Simulation summary

Crystal, Symmetry, Case, Theory, Remark, Result, lab value
rhombohedral MoS₂, -, -, r2SCANh, -, computed lowest direct bandgap 2.369 eV, -
tetragonal InGaAl₂N₄, "P4̄2m, No. 111", "ε = +2% along [100], all other strain components zero", HSE06@PBE, -, computed Eg 2.76 eV, -
tetragonal ordered Sn₀.₂₅Ge₀.₇₅, "P4̄m2, No. 115", -, GGA-PBE, -, formation enthalpy 0.04 eV atom⁻¹, -
Hg4S3Se, C2/m, -, r²SCAN, -, average volume per atom 21.8 Å³/atom, -
fluorite CdF₂, "Fm3̄m, No. 225", at p = 1.5 GPa, HSE06@PBE, -, computed Eg 5.13 eV, "CdF2 (cubic fluorite, Fm-3m) at ambient pressure: band gap 8.0 eV"
hexagonal BaVSe₃, -, -1% isotropic strain within the (0001) plane, GGA-PBE, -, lattice constant a 6.942 Å; lattice constant c 6.025 Å; mass per unit volume 5.617 g/cm3; nearest-neighbor distance averaged over all atoms 2.707 Å; shortest V–X distance (X in the first shell) 2.516 Å; longest center-to-vertex distance in the V coordination polyhedron 2.516 Å, "unstrained BaVSe3 (P63/mmc): a = 6.999, c = 5.862 Å (diffraction)"
rhombohedral Mn₂FeTe₃, "R3̄c, No. 167", -, GGA-PBEsol, -, mass per unit volume 7.998 g/cm3, -
orthorhombic ordered In₀.₅Al₀.₅N, "Pna2₁, No. 33", -, PET-OMat-S (machine-learned potential), -, average volume per atom 13.1 Å³/atom, -
hexagonal HfN, "P6₃/mmc, No. 194", initial structure: NiAs type, DFT-LDA, doubtful: it includes the strain energy of another functional's geometry, ΔE relative to P63/mmc 353.6 meV atom⁻¹, -
orthorhombic Fe₂IrCo, "Cmmm, No. 65", -, GGA-PBEsol, -, average DOS within approximately ±0.2 eV of the Fermi level 0.865 states/eV per atom; spin polarisation near the Fermi level -14.33 %; largest local spin magnetic moment μ_spin 2.645 Bohr magnetons, -
HfNb3Si4, Pm, -, PET-MAD-S 1.6 (machine-learned potential), -, Voigt–Reuss–Hill shear modulus 109.2 GPa; polycrystalline Young's modulus (Hill) 272.8 GPa, -
orthorhombic BiNbO₄, "Cmmm, No. 65", -, DFT-LDA, doubtful: it includes the strain energy of another functional's geometry, formation enthalpy -2.30 eV atom⁻¹, -